DFT results

Zr2W3N5 (space group P-6m2) by PBEsol -> elastic tensor component C33 640.6 GPa, elastic tensor component C44 157.4 GPa, VRH Poisson's ratio 0.262, longitudinal wave velocity of the polycrystalline aggregate 6.794 km/s, aggregate shear-wave velocity V_S 3.858 km/s, Θ_D (elastic) 578.2 K
YRu2Sb2 (space group I4/mmm) by PET-OMat-S (machine-learned potential) -> formation energy per atom -0.35 eV atom⁻¹
CrBiO₃ (space group R3̄c, No. 167) by HSE06 (remark: not the ground state) -> formation energy per atom -1.65 eV atom⁻¹
PtHf (space group P4/nmm, No. 129) by MACE-MPA-0 (machine-learned potential) -> cell volume per atom 18.7 A^3/atom [expt.: PtHf (Pm-3m): volume 16.85 Å³/atom (diffraction)]
SrRa₂S₃ (space group Immm, No. 71) by PBEsol (remark: doubtful) -> direction-averaged hole mass m_h (harmonic mean) 0.678 m_e
RbCsS (space group R3̄m, No. 166) by PET-OMAD-S (machine-learned potential) -> bulk modulus 16 GPa
NiRh (space group P4/mmm, No. 123) by PET-OMAD-S (machine-learned potential) -> elastic tensor component C44 155.8 GPa, VRH Poisson's ratio 0.301, longitudinal wave velocity of the polycrystalline aggregate 6.079 km/s, aggregate shear-wave velocity V_S 3.242 km/s, Θ_D (elastic) 471.2 K
AlTi₂N MAX phase, -1% uniaxial strain along [1-100] by MACE-MPA-0 (machine-learned potential) (remark: without LO-TO splitting) -> maximum zone-center phonon frequency (no LO-TO splitting) 518 1/cm
Ni₂PtCo₅ (space group I4/mmm, No. 139) by LDA (remark: doubtful: it includes the strain energy of another functional's geometry) -> energy of mixing ΔE_mix (reference states: Co₃Ni and Pt₃Ni, both in space group Pm3̄m) 7.24 meV/atom
Cd₂Nb (space group P6/mmm, No. 191) by MACE-MPA-0 (machine-learned potential) -> elastic tensor component C44 33.85 GPa, VRH Poisson's ratio 0.319, longitudinal wave velocity of the polycrystalline aggregate 4.176 km/s, aggregate shear-wave velocity V_S 2.155 km/s, Θ_D (elastic) 269.2 K
Ti2TaMoNb2C6 (space group C2) by r2SCAN (remark: without LO-TO splitting) -> maximum zone-center phonon frequency (no LO-TO splitting) 716 1/cm
Cu₂SiO₃ (space group Cmc2₁, No. 36), -1.6% biaxial strain in the (100) plane by HSE06+D3(BJ) -> cell volume per atom 12.4 A^3/atom
Al₃CoTa₂ (space group R3̄m, No. 166) by r2SCAN -> basal-plane ρ_e-ph at 300 K 44.07 μΩ-cm, phonon-induced electrical resistivity in the c direction at 300 K 33.39 μΩ-cm, electron-phonon interaction constant lambda 0.386, mean free path l_e of conduction electrons at 300 K 3.775 nm
PtZnMgO₄ (space group Imma, No. 74) by SevenNet-l3i5 (machine-learned potential) -> cell volume per atom 11.5 A^3/atom
ordered PbSe₀.₅Te₀.₅ (space group R3̄m, No. 166) by HISS+SOC -> cell volume per atom 31.4 A^3/atom
TiNb2 (space group P63/mmc) by HSE06 -> formation energy per atom 0.13 eV atom⁻¹
ordered In₀.₂₅Al₀.₇₅As₀.₂₅Sb₀.₇₅ (space group P3m1, No. 156) by PBEsol (remark: without LO-TO splitting) -> maximum zone-center phonon frequency (no LO-TO splitting) 344 1/cm
RbOsF6 (space group R-3m) by optB86b-vdW (remark: doubtful: it includes the strain energy of another functional's geometry) -> formation energy per atom -2.21 eV atom⁻¹
Be₃HgS₂Se₂ (space group Pmm2, No. 25) by r2SCAN -> minimum optical phonon frequency ω_min at the Γ point (imaginary modes negative) 28.80 1/cm
V₂Cu₃O₈ (space group P1̄, No. 2) by r2SCAN (remark: without LO-TO splitting) -> maximum zone-center phonon frequency (no LO-TO splitting) 899 1/cm
MoRu3Al2 (space group P4/mmm) by HSE06 -> calculated VBM–CBM gap 0.00 eV
CuInSb (space group P3m1), on the lattice of AuInSb by HSEsol+SOC -> calculated VBM–CBM gap 0.00 eV
Al₂ZnAgBa (space group Imm2, No. 44) by AM05 -> formation energy per atom -0.18 eV atom⁻¹
Cu₃Ta₄ (space group P6/mmm, No. 191) by PET-MAD-S 1.6 (machine-learned potential) -> cell volume per atom 15.2 A^3/atom
PtNaRbH₂ (space group R3m, No. 160) by LDA -> conduction-band effective mass 0.52 m_e
AlAgS₂ (space group R3̄m, No. 166) by HSE06 -> calculated VBM–CBM gap 2.68 eV [expt.: AlAgS2 (I-42d): band gap 3.13 eV (single crystal, room-temperature gap)]
ZrWGe (space group P-62m) by PBEsol -> elastic tensor component C33 239.6 GPa, elastic tensor component C44 114.2 GPa, VRH Poisson's ratio 0.312, longitudinal wave velocity of the polycrystalline aggregate 5.178 km/s, aggregate shear-wave velocity V_S 2.708 km/s, Θ_D (elastic) 350.5 K
Ga₄NPAs₂ (space group P4̄m2, No. 115) by PBEsol (remark: without LO-TO splitting) -> maximum zone-center phonon frequency (no LO-TO splitting) 438 1/cm
LaSF (space group P6̄m2, No. 187) by r2SCAN -> mass density 5.298 g/cm3, mean distance to the closest neighbouring atom 2.631 Å, unit-cell parameter a 4.133 Å, c-axis length 4.025 Å, average nearest-neighbor distance at the 12-coordinate S site 3.122 Å [expt.: LaSF (tetragonal PbFCl type, P4/nmm): density 5.581 g/cm³ (X-ray density)]
Ti6Mn3Al2Tl (space group Cmmm) by r2SCAN -> minimum optical phonon frequency ω_min at the Γ point (imaginary modes negative) 95.54 1/cm
CuAg₂SbTe₄ (space group I4̄2m, No. 121), +2% uniaxial strain along [100], other dimensions held by PET-OMAD-S (machine-learned potential) -> ΔE vs. the undeformed cell 1.986 meV/atom, applied uniaxial stress (σ > 0 for tension) 1.077 GPa
BiCaSrBr (space group R3m, No. 160) by LDA (remark: doubtful: it includes the strain energy of another functional's geometry) -> formation energy per atom -1.46 eV atom⁻¹